First-principles data

DFT (LDA) run on tantalum carbide (P6̄2m) finished: E_form = -0.14 eV atom⁻¹; vs experiment: TaC (Fm-3m): formation enthalpy -35 kcal/mol (298 K)
rev-vdW-DF2 run on W₃ReS₂Se₆ (P3m1) finished: E_form = -0.53 eV atom⁻¹
DFT-PBEsol run on Ti₃ZrSi₄ (Pmmm) finished: E_form = -0.60 eV atom⁻¹
DFT-PBEsol run on ilmenite-type ZnSiO3 (R-3) (remark: doubtful: it includes the strain energy of another functional's geometry) finished: E_form = -2.21 eV atom⁻¹; vs experiment: ZnSiO3 (phase not stated): formation enthalpy -1263 kJ/mol, or -2.6171 eV/atom (298 K)
DFT-r2SCAN run on Ga₆AsSb₅ (Cm) finished: E_form = -0.24 eV atom⁻¹
DFT-r2SCAN run on Sr₂MgGe₂O₇ melilite finished: E_form = -2.65 eV atom⁻¹
r²SCAN+D3(BJ)-ATM run on WTiO₄ (Cmmm) (remark: doubtful: it includes the strain energy of another functional's geometry) finished: E_form = -2.64 eV atom⁻¹
rSCAN run on magnesium metasilicate (R3c) finished: E_form = -2.92 eV atom⁻¹; vs experiment: MgSiO3 (enstatite, Pbca): formation enthalpy -1549 kJ/mol (298 K)
PET-OMAD-S (machine-learned potential) run on BAlAsSb (R3m) finished: E_form = 0.05 eV atom⁻¹
r²SCAN+D4 run on zinc-blende gallium nitride finished: E_form = -0.71 eV atom⁻¹; vs experiment: GaN (P63mc): formation enthalpy -160 kJ/mol (298 K, thermochemical tables)
PW91 run on Zn₃SSeTe (P3m1) (remark: doubtful: it includes the strain energy of another functional's geometry) finished: E_form = -0.62 eV atom⁻¹
rev-vdW-DF2 run on WMo₃Te₈ (Pm) finished: E_form = -0.20 eV atom⁻¹